Simulation summary

Q: What does DFT (PBE) give for cubic boron nitride ((001) plane strained biaxially by -1%)?
A: The total energy per atom referenced to zero strain is 3.394 meV atom⁻¹ and the average in-plane stress (tensile positive) is -9.079 GPa.

Task: estimate the DFT (PBEsol) result for SrScSn2Si2 (Amm2) ((001) plane strained biaxially by -0.5%).
Answer: lattice parameter a 6.342 Å, unit cell dimension b 4.187 Å, lattice parameter c 10.23 Å, D_calc 5.212 g/cm3, mean distance to the closest neighbouring atom 2.871 Å and shortest Sn–X distance (X in the first shell) 2.834 Å

Task: estimate the PET-MAD-S 1.6+D3(BJ) (machine-learned potential) result for SnMoS4 (P-6m2) ((0001) plane strained biaxially by -0.75%) (remark: without LO-TO splitting).
Answer: maximum zone-center phonon frequency (no LO-TO splitting) 415 1/cm

Q: What does DFT-LDA give for Ba2TiTaO6 (P4/mmm)?
A: The density of states within about 0.2 eV of the Fermi energy is 0.226 states/eV per atom.

Task: estimate the r2SCAN meta-GGA result for Cu2BiGaO4 (P-3m1).
Answer: calculated Eg (direct) 1.571 eV

Q: What does DFT (PBE) give for Ta3SnS6 (P6_3/mcm) ((0001) plane strained biaxially by -2%)?
A: The lattice parameter a is 5.690 Å, the lattice parameter c is 14.85 Å, the D_calc is 6.810 g/cm3, the mean distance to the closest neighbouring atom is 2.508 Å, the shortest Ta–X distance (X in the first shell) is 2.467 Å and the maximum first-shell bond length around tantalum is 2.484 Å.

Q: What does DFT (PBEsol) give for rock-salt baria (Fm-3m)?
A: The G_VRH is 38.47 GPa, the Hill Young's modulus EH is 99.19 GPa, the single-crystal elastic constant C11 is 138.3 GPa, the single-crystal elastic constant C12 is 48.46 GPa and the single-crystal elastic constant C44 is 34.68 GPa.
Experimentally, it has a shear modulus of 35.4 GPa, a C11 of 126.14 GPa (rock salt, 298 K), a C12 of 48.1 GPa (single crystal, 293 K, ultrasonic) and a C44 of 35.5 GPa (single crystal, 293 K, ultrasonic).

Task: estimate the r2SCAN meta-GGA result for Zr4In2CN (P-3m1) (on the lattice of Ti4In2CN).
Answer: calculated band gap 0.00 eV